When rhombohedral TiBiFe₂O₆ (R3) is calculated with PBEsol, the V/N is 11 Å³ per atom.

We ran PET-MAD-S 1.6 (machine-learned potential) on Sn2SbI (P4/mmm) and found that its V/N is 33 Å³ per atom.

When tetragonal SrNbO₃ (P4/mbm) is calculated with PBEsol, the density of electronic states g(E) within roughly 0.2 eV on either side of the Fermi level is 0.245 states/eV per atom.

We ran PBE+D3(BJ) on monoclinic In₄Ga₂P₃As₃ (Cm) and found that its calculated minimum vertical band gap is 0.381 eV.

We ran PBEsol on tetragonal HfSnO₄ (P4/mmm) and found that its crystallographic density Dx is 9.261 g/cm^3, its average nearest-neighbor distance is 2.187 Å, its cell length a is 3.578 Å, its c lattice constant is 5.059 Å and its mean distance between the tin site and the 8 closest atoms is 2.197 Å.

We ran PBEsol on zeta-FeZn₁₃ and found that its cell length a is 10.58 Å, its b-axis length is 7.418 Å, its c lattice constant is 5.015 Å, its crystallographic density Dx is 7.790 g/cm^3, its average nearest-neighbor distance is 2.529 Å and its β (conventional cell) is 101.1 °. In the lab, FeZn13 (C2/m) shows a = 13.424, b = 7.608, c = 5.061 Å (on the paper's own axes) and a density of 7.18 g/cm³ (monoclinic).

When tetragonal IrNiSi₄ (P4/mmm) is calculated with PBEsol, the density of electronic states g(E) within roughly 0.2 eV on either side of the Fermi level is 0.181 states/eV per atom, the polycrystalline shear modulus in the Voigt-Reuss-Hill approximation is 52.15 GPa, the VRH-averaged elastic modulus E is 142.8 GPa, the elastic constant C11 is 265.6 GPa, the elastic constant C12 is 107.5 GPa and the elastic constant C13 is 161.9 GPa.

We ran PET-OMAD-S (machine-learned potential) on trigonal GeSi₄C₅ (P3m1) and found that its bulk elastic modulus is 206 GPa.

We ran PBE on NaEuZn2 (P4/mmm) (at 2 GPa) and found that its calculated electronic band gap is 0.0 eV.

We ran r²SCAN on monoclinic HfZrTi₂Si₂Ge₂ (Pm) and found that its cell length a is 6.812 Å, its b-axis length is 3.758 Å, its c lattice constant is 10.39 Å, its crystallographic density Dx is 7.082 g/cm^3, its average nearest-neighbor distance is 2.576 Å and its β (conventional cell) is 90.25 °.

When TaMoSe4 (P2/m) is calculated with LDA, the E_form is -0.6 eV per atom.

We ran r²SCAN on rhombohedral CaCN₂ (R-3m) and found that its lowest optical-branch frequency at the BZ center (negative for an imaginary mode) is 251.8 cm-1.

When tetragonal YOCl (P4/nmm) is calculated with PBE, the CBM effective mass is 0.53 mₑ.

We ran PBE on tetragonal KMnP (P4/nmm) (at 8 GPa) (remark: not the ground state) and found that its crystallographic density Dx is 3.957 g/cm^3, its average nearest-neighbor distance is 2.520 Å, its distance from potassium to the closest atom in its first coordination shell is 3.012 Å, its distance from K to its farthest first-shell neighbor is 3.383 Å and its relative volume change is -31.67 %.

We ran PBE on orthorhombic TiVO₄ (Pmc2₁) (+2% biaxial strain in the (001) plane, other dimensions held) and found that its magnetic moment is 0.2 μB per atom.

We ran GFN1-xTB (tight binding) on wurtzite CuCl (P6₃mc) and found that its lowest optical-branch frequency at the BZ center (negative for an imaginary mode) is 50.85 cm-1.